Calculated properties

Task: estimate the HISS result for BaLaPd$_2$Sb$_2$ in P-3m1.
Answer: lowest optical phonon frequency at Γ (imaginary shown as negative) 60.62 cm-1

Task: estimate the hybrid DFT (HSE06) result for K2TlVSe4 in I-42m (at 1 GPa).
Answer: calculated energy band gap 2.1 eV

Task: estimate the DFT (PBEsol) result for CaHAs in Pnma.
Answer: speed of sound (shear waves, polycrystal) 2.716 km/s and elastic-constant Debye temperature T$_D$ 340.7 K

Task: estimate the BEEF-vdW result for tetragonal rutile VO$_2$ (under an applied pressure of 10 GPa).
Answer: lowest optical phonon frequency at Γ (imaginary shown as negative) -240.6 cm-1

Task: estimate the DFT (r2SCAN) result for WPtRh in I4mm.
Answer: volume per atom 15 A^3/atom

Q: What does BEEF-vdW give for Si$_2$CSn in Fmm2 ((010) in-plane biaxial strain of +1.5%) (remark: without LO-TO splitting)?
A: The highest phonon wavenumber at q = 0 (without LO–TO splitting) is 656 cm-1.

Task: estimate the PET-MAD-S 1.6+D3(BJ) (machine-learned potential) result for GeO$_2$ in Ibam (under an applied pressure of 6 GPa).
Answer: lowest optical phonon frequency at Γ (imaginary shown as negative) 141.9 cm-1

Task: estimate the r2SCANh result for InAl3N3P in Pm (-1.5% biaxial strain in the (001) plane).
Answer: calculated energy band gap 0.7 eV

Q: What does hybrid DFT (HSE06) give for Ga4AlN2P3 in R3m?
A: The electronic density of states near the Fermi level (within about 0.2 eV) is 0.026 states/eV per atom.

Q: What does GFN1-xTB (tight binding) give for CTiV in P3m1 ((1+1) SL)?
A: The volume per atom is 11 A^3/atom.

Task: estimate the PET-OMAD-S (machine-learned potential) result for WSnO$_4$ in Pnna (+2.25% (100) biaxial strain, out-of-plane dimension fixed) (remark: without LO-TO splitting).
Answer: highest phonon wavenumber at q = 0 (without LO–TO splitting) 927 cm-1
Measurements on unstrained WSnO4 (Pnna) find a highest zone-centre phonon of 778 cm⁻¹ (powder, micro-Raman spectroscopy).

Task: estimate the DFT (r2SCAN) result for Li$_4$AuI$_2$Cl in P2/m.
Answer: average nearest-neighbor distance at the 6-coordinate Li site 2.833 Å

Task: estimate the DFT (r2SCAN) result for InAsS$_4$ in I-4.
Answer: volume per atom 26 A^3/atom

Q: What does r2SCAN+D4 give for Ba$_2$CaSiO$_5$ in P-42m (remark: doubtful)?
A: The hole effective mass m$_h$* harmonically averaged over directions is 1.002 m_0.

Q: What does SevenNet-l3i5+D3(BJ) (machine-learned potential) give for H2Sb2ZrO6 in P-3m1?
A: The lowest optical phonon frequency at Γ (imaginary shown as negative) is -98.52 cm-1.

Task: estimate the BLYP result for MgLa$_2$GeO$_6$ in R-3 (remark: doubtful: it includes the strain energy of another functional's geometry).
Answer: E$_{form}$ -2.9 eV per atom